Relaxed structures from a DFT study of InSb (F-43m) with Si on 6.25% of the Sb sites (9.0×10²⁰ cm⁻³); periodic array of neutral dopants, at the undoped r2SCAN+rVV10 lattice

They can include metastable forms, forms that only their symmetry keeps from distorting, and reference structures, such as a clean host or a free molecule. Many lattices were held, and may come from another functional.

A doped cell (In16SiSb15), relaxed in r2SCAN on the undoped crystal's lattice:
{"group": "I-43m", "cell": {"a": 13.041}, "sites": [["In", "8c", 0.1152, 0.1152, 0.8848], ["In", "24g", 0.1259, 0.1259, 0.3741], ["Sb", "6b", 0, 0, 0.5], ["Sb", "24g", 0.0018, 0.2478, 0.7522], ["Si", "2a", 0, 0, 0]]}
